Hg1 O3 Sb1 in P-31m | an independent-particle absorption spectrum (r²SCAN, shifted to HSE06's gap) | birefringence (λ = 589 nm) 0.639 | refractive index n (λ = 589 nm) 2.21 | calculated optical absorption edge minus bandgap 0.25 eV
Ge3 I1 Sb1 Te4 in P3m1, gap: own, wavelength: 589, thickness: 500 | r²SCAN+rVV10 | birefringence (λ = 589 nm) 0.440
Ag1 Mo1 Nb1 O6 in P21 | an independent-particle absorption spectrum (r²SCAN, shifted to HSE06's gap) | birefringence (λ = 589 nm) 0.169 | refractive index n (λ = 589 nm) 2.49 | calculated optical absorption edge minus bandgap 0.15 eV
Cl3 P1 Se4 W2 in R3 | an independent-particle absorption spectrum (r²SCAN+rVV10, shifted to HSE06's gap) | birefringence (λ = 589 nm) 1.114 | refractive index n (λ = 589 nm) 3.24 | calculated optical absorption edge minus bandgap 0.00 eV
K1 Sc1 Te2 in R-3m, gap: own, wavelength: 589, thickness: 500 | r²SCAN+rVV10 | birefringence (λ = 589 nm) 0.333
orthorhombic perovskite calcium hafnium sulfide | an independent-particle absorption spectrum (r²SCAN, shifted to HSE06's gap) | birefringence (λ = 589 nm) 0.099 | refractive index n (λ = 589 nm) 3.00 | calculated optical absorption edge minus bandgap 0.15 eV
hexagonal indium zinc sulfide in P3m1 | an independent-particle absorption spectrum (r²SCAN+rVV10, shifted to HSE06's gap) | birefringence (λ = 589 nm) 0.390 | refractive index n (λ = 589 nm) 2.82 | calculated optical absorption edge minus bandgap 0.58 eV; vs lab value: ZnIn2S4 (R3m): refractive index = 2.5 (single crystal, at 480 nm, interference fringes at 10 micrometre wavelength)
Br9 In2 Nb3 in C2/m | an independent-particle absorption spectrum (r²SCAN+rVV10, shifted to HSE06's gap) | birefringence (λ = 589 nm) 0.083 | refractive index n (λ = 589 nm) 2.73 | calculated optical absorption edge minus bandgap 0.07 eV